Calculated properties

formula & symmetry & case & theory & result & experimental value \\
\hline
NiSmP & P6$_3$/mmc & - & r2SCAN & bulk resistivity at room temperature 40.6 micro-ohm cm & - \\
Ge$_2$Se$_3$ & P6$_3$/mmc & - & vdW-DF-cx & magnetization M 0.00 μB per atom & - \\
Zn$_7$Cu$_{11}$Pd$_2$ & I4/mmm & (118) facet & r2SCAN & surface energy per unit area 1.42 J/m^2 & - \\
In$_2$Ba$_5$Se$_8$ & Cmcm & - & r²SCAN+rVV10 & calculated band gap 1.87 eV & - \\
MgBeTe2 & I-42d & temperature: 300 & r²SCAN+rVV10 & lattice thermal conductivity along [001] at 300 K obtained by solving the BTE with r2SCAN force constants 14.08 W m⁻¹ K⁻¹ & - \\
Ga$_2$CaN$_2$ & R$\bar{3}$m & temperature: 300 & Boltzmann equation in r²SCAN & mean κ$_{lat}$ at T = 300 K obtained by solving the phonon Boltzmann equation with r2SCAN force constants 22.50 W m⁻¹ K⁻¹; 300 K lattice thermal conductivity (LTC) in the lowest-κ direction from r2SCAN Boltzmann transport calculations 20.67 W m⁻¹ K⁻¹; κ$_{ph}$ anisotropy ratio (max/min, 300 K, r2SCAN-BTE) 1.13; average phonon linewidth-to-frequency ratio at 300 K from the Boltzmann transport equation with r2SCAN 1.22 %; ratio of coherence conductivity κ$_c$ to total lattice thermal conductivity κ$_L$ at 300 K (BTE with the r2SCAN functional) 0.73 % & - \\
ZnMgSrN$_2$ & P$\bar{3}$m1 & - & r²SCAN with the gap of HSE06, with independent particles & thin-film extinction coefficient (k) at λ = 193 nm 1.13; optical constant n of the film at a wavelength of 193 nm 2.21 & - \\
Cr$_3$N$_2$ & I4/mmm & - & r2SCAN & largest atom-resolved magnetic moment 2.37 μ_B; magnetization 0.48 T; absolute value of the spin polarization at E$_F$ 26 % & - \\
Ti$_2$Zr$_6$Pb$_{16}$Ba$_9$O$_{25}$Se$_2$S$_{14}$ & Fmm2 & (010) facet & r2SCAN & surface energy per unit area 0.21 J/m^2 & - \\
LiCoGa2 & Fm-3m & - & r²SCAN+rVV10 & formation enthalpy -0.23 eV/atom & - \\
CrLi$_2$O$_3$ & C2/c & - & r²SCAN+U & V/N 8.2 Å^3/atom & - \\
SnF$_4$ & I4/mmm & - & optB86b-vdW & V/N 13.4 Å^3/atom & volume = 13.01 Å³/atom (diffraction) \\
CdAs$_2$Cl$_2$ & R$\bar{3}$m & - & rev-vdW-DF2 & formation enthalpy -0.71 eV/atom & - \\
Al$_7$Ir$_8$Mg & R$\bar{3}$m & - & the Boltzmann equation for a metal (on r²SCAN's electron-phonon coupling, with PBEsol's spin-orbit correction) & r2SCAN electron mean free path at 300 K, including any spin-orbit correction 139.6 nm; phonon contribution to the electrical resistivity at 300 K at the r2SCAN level, with any spin-orbit coupling (SOC) correction included 2.25 micro-ohm cm; electrical resistivity of a square nanowire 8 nm wide at 300 K (r2SCAN, with any SOC correction) 34.1 micro-ohm cm; electron momentum relaxation time at 300 K (Drude model) 124.7 fs; r2SCAN electrical resistivity anisotropy ratio (max/min, including any SOC correction) 1.21; phonon-limited resistivity at 300 K along the most conductive direction (r2SCAN, with any spin-orbit correction) 2.12 micro-ohm cm & - \\
ordered Ta$_{0.5}$Nb$_{0.5}$B$_2$ & P6/mmm & - & r2SCAN & elastic shear modulus 212 GPa; E-modulus 518 GPa & - \\
AlIn$_2$N$_3$ & Cmc2$_1$ & - & QSGW with the vertex & quasiparticle band gap from QSGW including vertex corrections 2.65 eV; minimum direct band gap from QSGW with vertex corrections 2.65 eV & - \\
Be$_2$SiO$_4$ & R$\bar{3}$ & temperature: 300, mass of: Be, mass: 28.0 & Boltzmann equation in r²SCAN, with Be's mass set to 28 & orientation-averaged phonon thermal conductivity at 300 K from the Boltzmann transport equation using r²SCAN and a modified mass for one element 46.08 W m⁻¹ K⁻¹; largest eigenvalue of κ$_{lat}$ (r2SCAN, phonon BTE, T = 300 K, one element's mass altered) 64.79 W m⁻¹ K⁻¹; κ$_{lat}$ along the lowest-conductivity axis (T = 300 K, BTE, r²SCAN, mass of one atomic species changed) 36.72 W m⁻¹ K⁻¹; r2SCAN-BTE phonon thermal conductivity anisotropy factor (highest/lowest direction) at 300 K after changing the atomic mass of one element 1.76; orientationally averaged lattice thermal conductivity κ$_l$ at 300 K with monoisotopic elements and mass substitution on one species (Peierls–Boltzmann equation, r2SCAN) 46.20 W m⁻¹ K⁻¹; average phonon linewidth-to-frequency ratio at 300 K from the r2SCAN Boltzmann transport equation with the mass of one element modified 0.54 % & - \\
NaAlSb4 & Pnma & - & HSE06 & calculated smallest valence-to-conduction band separation at the same k-point 0.71 eV & - \\
Na2Zn9Al8 & R-3m & - & r2SCAN & formation enthalpy -0.01 eV/atom & - \\
ordered Ga$_{0.5}$Al$_{0.5}$Ge$_{0.5}$Si$_{0.5}$As & P3m1 & - & r²SCAN+rVV10 & V/N 22.1 Å^3/atom & - \\
hexagonal MnTe & - & - & r²SCAN+U & V/N 25.4 Å^3/atom & volume = 26.62 Å³/atom (diffraction) \\
Tm2TeS2 & Immm & - & r²SCAN+rVV10 & V/N 28.3 Å^3/atom & - \\
Mo$_3$W$_2$Mg$_3$N$_{10}$ & Cmcm & - & r2SCAN & theoretical density 7.43 g/cm^3; signed distance to the hull of all other phases (positive above) 195 meV per atom; cohesive energy E$_c$ 5.45 eV/atom; total DOS at the Fermi energy 0.45 per eV per atom & - \\
Hf3Ta7C6 & R-3m & - & r2SCAN & incompressibility 252 GPa & - \\